Computed values

Crystal, Space group, Case, measured, Theory, Remark, Result
SbNiO3, R3c, -, -, DFT (LDA), not the ground state, electronic DOS in a window of about ±0.2 eV centered on the Fermi energy 0.452 states/eV per atom; spin polarisation near the Fermi level -38.24 %; max. atomic spin moment m_s 1.360 μB
SiGe, "Cm, No. 8", at 1.5 GPa, -, PBEsol0, -, theoretical minimum vertical band gap 2.163 eV
SnGe7, "Amm2, No. 38", -, -, GFN1-xTB (tight binding), -, V/N 25.2 Å^3/atom
Fe2CoPt5Ni2, "P4mm, No. 99", -1% biaxial strain in the (100) plane, -, DFT-PBE, -, c-axis length 18.36 Å; ρ_calc 15.57 g cm⁻³; average nearest-neighbor distance ⟨d_NN⟩ 2.647 Å; distance from platinum to the closest atom in its first coordination shell 2.621 Å; longest Pt–X distance (X = first-shell neighbor) 2.733 Å; perpendicular strain ε_⊥ along the (100) normal 0.731 %
CuS, "P4_2/mmc, No. 131", -, "CuS (P63/mmc): volume 16.82 Å³/atom (55 K, diffraction)", DFT-PBEsol, -, V/N 17.5 Å^3/atom
Si6Ge5C, "Cm, No. 8", -, -, HSEsol, -, theoretical minimum vertical band gap 0.966 eV
Bi4PO4Cl, "C2/m, No. 12", -, -, PBE+D3, -, formation energy -0.79 eV/atom
YLuSi2O7, "C2/m, No. 12", -, -, DFT-r2SCAN, -, m_h* (harmonic average over directions) 2.630 m0; total-energy difference E − E(ordered C2) 0.223 meV/atom
anatase HfO2, -, -, HfO2 (phase not stated): smallest direct gap 5.9 eV, PBE0@PBE, -, theoretical minimum vertical band gap 7.261 eV
CdI2-type CoBr2, -, -, "ordered moment 2.8 μB (hexagonal, for Co, neutron diffraction)", DFT-PBE, -, max. atomic spin moment m_s 2.372 μB
Ge2Sc2Te5, P-3m1, P-3m1 order with 14% unlike pairs, -, rev-vdW-DF2, -, V/N 28.6 Å^3/atom
HgGaS2Cl, "P2/m, No. 10", on the lattice of CdGaS2Cl, -, PBE0@PBE, -, theoretical band gap 1.56 eV